Computed values

| compound | symmetry | case | method | remark | E$_{f}$ [eV/atom] | expt. |
|---|---|---|---|---|---|---|
| tetragonal MgH$_{2}$ | - | - | PET-OMat (a learned potential that was trained on PBE), at its own relaxed structure and not DFT's | - | -0.2 | formation enthalpy -76.1 kJ/mol (298 K) |
| alpha-VIr | - | - | rVV10 | - | -0.5 | - |
| Rh$_{2}$S$_{3}$ | Pbcn, No. 60 | - | r2SCAN+D4 | - | -0.7 | formation enthalpy -262.8 kJ/mol (298 K) |
| Ba$_{2}$SmInSe$_{5}$ | Cmc2$_{1}$, No. 36 | - | PBE+D3 | - | -1.7 | - |
| α-Cd$_{3}$P$_{2}$ | - | - | revTPSS | - | 0.0 | formation enthalpy -27.4 kcal/mol (298 K) |
| BaSn2S5 | Pccn | - | HSE06+D3 | - | -1.1 | - |
| spodumene (LiAlSi$_{2}$O$_{6}$) | - | - | rev-vdW-DF2 | - | -2.9 | formation enthalpy -3055 kJ/mol (α-spodumene) |
| fluorite CeO$_{2}$ | - | - | MS2 | - | -3.5 | formation enthalpy -1090 kJ/mol (powder, calorimetry) |
| La$_{3}$Si$_{2}$ | P4/mbm, No. 127 | - | BEEF-vdW, with its ensemble's spread | - | -0.6 | - |
| Ca(OH)2 | P-3m1 | - | BEEF-vdW | - | -1.9 | formation enthalpy -986.09 kJ/mol (single crystal, 298.15 K, solution calorimetry) |
| Cs2HgSn3Se8 | P212121 | - | vdW-DF3-opt2 | - | -0.6 | - |
| InAs | - | - | vdW-DF-cx | - | -0.2 | formation enthalpy -58.6 kJ/mol (298 K) |
| CsGdCdSe3 | Cmcm | - | optB88-vdW | - | -1.4 | - |
| Mn3B4 | Immm | - | PBE0 | - | -0.1 | formation enthalpy -236.4 kJ/mol (orthorhombic, 298 K) |
| Mn5Si3-type Y$_{5}$Si$_{3}$ | - | - | BEEF-vdW | - | -0.7 | - |
| Sr$_{2}$CdGe$_{2}$OS$_{6}$ | P-42$_{1}$m, No. 113 | - | HSE06 hybrid DFT | - | -1.3 | - |
| calcite-type MgCO$_{3}$ | - | - | HSE06+D3 | - | -2.2 | formation enthalpy -2.272 eV/atom (298 K) |
| γ′-Ni$_{3}$Al | - | - | r2SCAN meta-GGA | - | -0.4 | formation enthalpy -153 kJ/mol (298 K, Knudsen effusion mass spectrometry) |
| InCl3 | C2/m | - | vdW-DF-cx | - | -1.3 | formation enthalpy -1.392 eV/atom (298 K) |
| monoclinic Ga$_{2}$S$_{3}$ | Cc, No. 9 | - | r2SCAN meta-GGA | - | -0.8 | formation enthalpy -122.8 kcal/mol, or -1.065 eV/atom (298 K) |
| K2PdSe10 | Pbam | - | BLYP | it relaxed far from the starting structure | -0.4 | - |
| ScCu2 | I4/mmm | - | r2SCAN+rVV10 | - | -0.2 | - |
| B20 MnSi | P2$_{1}$3, No. 198 | - | MACE-MPA-0 (a learned potential that was trained on PBE), at its own relaxed structure and not DFT's | - | -0.5 | formation enthalpy -58.8 kJ/mol (298 K) |
| B2 HfCo | - | - | MS2 | - | -0.5 | formation enthalpy -85.6 kJ/mol (298 K, direct synthesis calorimetry) |
| HoPt$_{3}$ | Pm-3m, No. 221 | r2SCAN-optimized structure | RPA | - | -1.1 | - |
| CrB | Cmcm | - | DFT (PBEsol) | - | -0.6 | formation enthalpy -75.4 kJ/mol, or -0.391 eV/atom (orthorhombic) |
| Na$_{2}$Ti$_{6}$O$_{13}$ | C2/m, No. 12 | - | vdW-DF3-opt2 | - | -3.1 | formation enthalpy -6320 kJ/mol (powder, 298.15 K, hydrofluoric acid solution calorimetry) |
| Pb$_{2}$MnO$_{4}$ | P-42$_{1}$c, No. 114 | - | r2SCAN+D3 | - | -1.6 | - |
| B27 FeB | - | - | PET-OMATPES (a learned potential that was trained on r2SCAN), at its own relaxed structure and not DFT's | - | -0.2 | formation enthalpy -17 kcal/mol (298 K) |
| α-Li$_{2}$IrO$_{3}$ | C2/m, No. 12 | - | HSE06, corrected for spin-orbit coupling | - | -1.4 | - |
| YbIn3 | Pm-3m | - | DFT-LDA | - | -0.5 | - |
| ScNi | Pm-3m, No. 221 | - | HSEsol | - | -0.5 | formation enthalpy -89.3 kJ/mol (give or take 0.024, by direct synthesis calorimetry) |